Formula, Symmetry, Case, Theory, Remark, Result, experimental value
hafnium titanium silicide Hf5TiSi4, "P4/m, #83", -, PET-MAD-S 1.6 (machine-learned potential), -, bulk modulus 128 GPa, -
hafnium titanium niobium nitride Hf2TiNbN4, "R3m, #160", -, HISS, -, density of states within about 0.2 eV of the Fermi level 0.292 states/eV per atom, -
Mo-Ir-Co compound Mo2IrCo, "P4/mmm, #123", "(110)-oriented surface, t_film = 7.6 Å", r2SCAN, -, mean distance to the nearest neighbour 2.519 Å; distance between the film's outermost nuclei 5.692 Å; shortest distance between two atoms 2.417 Å, -
weissbergite (TlSbS2), P-1, "(100) surface, 8.6 Å film", r2SCAN, -, ionization potential 5.22 eV, -
zirconium disulphide, "C2/m, #12", "Vac_S^× defect (site 2 of 3), S-rich case, periodic cell with 36 atoms", LDA, doubtful: it includes the strain energy of another functional's geometry, formation energy 3.20 eV, -
stannite Cu2CdSiTe4, -, "Pd_Cu defect, 1 out of 8", PET-OMat-S (machine-learned potential), -, substitution energy 0.09 eV, -
Sc-Zr-Ni compound ScZrNi2, "Fm-3m, #225", -, PBEsol, -, volume 15.5 Å³ per atom, -
Pb3Se2S, "Cmcm, #63", -, SOGGA, -, formation energy -0.46 eV per atom, -
L10 CoNi, "P4/mmm, #123", "(110)-oriented surface, t_film = 5.1 Å", PBEsol+SOC, -, work function 4.91 eV, -
corundum-type diindium trisulfide, -, "Co_In defect, 1 out of 12", HSE06, -, computed widest gap near the Fermi level 1.723 eV; computed gap between filled and empty levels 1.723 eV, "undoped In2S3 (beta, tetragonal, I41/amd): band gap = 2.0 eV (single crystal, optical absorption)"
zirconium arsenide Zr4As3, "I-43d, #220", "Zr_i^× defect, 28 atoms/cell", r2SCAN, -, largest shift of a host atom 0.403 Å, -
Ba2SrSeO6, Fm-3m, "As substituting for O, 1 in 24", HSE06, -, computed widest gap near the Fermi level 1.768 eV; computed gap between filled and empty levels 0.836 eV; net spin moment of the cell 1 μB; largest spin moment on one atom 0.363 μB, -
Be2GeSiAs2P2, P1, -, PBEsol, -, formation energy -0.26 eV per atom, -
tantalum niobium tungsten sulfide TaNb2WS8, "Imm2, #44", "W_Nb^× defect, 24 atoms/cell", MS-B86bl, "doubtful: the cells may differ in a second way, such as a distortion that only some of them made, so their differences needn't come from the stated change", density of states within about 0.4 eV of the Fermi level 0.476 states/eV per atom, -
lithium thallium bromide Li3Tl2Br5, "C2/m, #12", "(010)-oriented surface, t_film = 6.3 Å", HSE06, -, surface energy 0.17 J/m², -
CePt2RhB, P4/mmm, -, v2-sregTM, -, net magnetic moment 0.20 μB per atom, -